Q: What does MS-B86bl give for orthorhombic Pt5PdSi3 (Amm2)?
A: The density of states within about 0.2 eV of the Fermi level is 0.213 states/eV per atom.

Task: estimate the DFT (LDA) result for triclinic AgInP2Se5S (P1).
Answer: electron effective mass 0.17 electron masses

Task: estimate the PET-OMAD-S (machine-learned potential) result for LaOBr (P4/nmm) (at 1.5 GPa).
Answer: volume 20.9 Å³ per atom
Experimentally, LaOBr (P4/nmm) at ambient pressure has a volume of 21.31 Å³/atom (diffraction).

Q: What does DFT-PBEsol give for Y4C2SbP (P-6m2)?
A: The lowest optical phonon at the zone centre (negative if imaginary) is 66.25 cm⁻¹.

Q: What does DFT-HSE06 give for trigonal TlAlMo2O8 (P-3m1)?
A: The calculated band gap is 5.57 eV.

Q: What does DFT-r2SCAN give for Co2Al2GaSi (Imma)?
A: The lowest optical phonon at the zone centre (negative if imaginary) is 133.3 cm⁻¹.

Q: What does PET-OMat-S (machine-learned potential) give for orthorhombic LaAuZn2Ge (Imm2)?
A: The bulk modulus is 80 GPa.

Q: What does HISS give for KRb2Cu3P2 (R-3m)?
A: The volume is 25.7 Å³ per atom.

Q: What does DFT-r2SCAN give for CaSb2ZrO6 (R3) (remark: doubtful)?
A: The elastic Debye temperature is 293.8 K.

Task: estimate the r²SCAN+D3(BJ) result for trigonal Ag2TeI6 (P-31m) (remark: doubtful).
Answer: hole mass (harmonic mean over directions) 0.857 m_e

Q: What does DFT-r2SCAN give for monoclinic K2MgGeSe2S2 (C2)?
A: The density is 3.218 g/cm³, the mean distance to the nearest neighbour is 2.561 Å, the lattice constant a is 10.21 Å, the lattice constant b is 7.929 Å, the lattice constant c is 6.534 Å and the β of the conventional cell is 129.2 °.

Task: estimate the DD-RSH-CAM result for chalcopyrite ZnSiN2 (under an applied pressure of 4.5 GPa).
Answer: calculated smallest direct gap 5.571 eV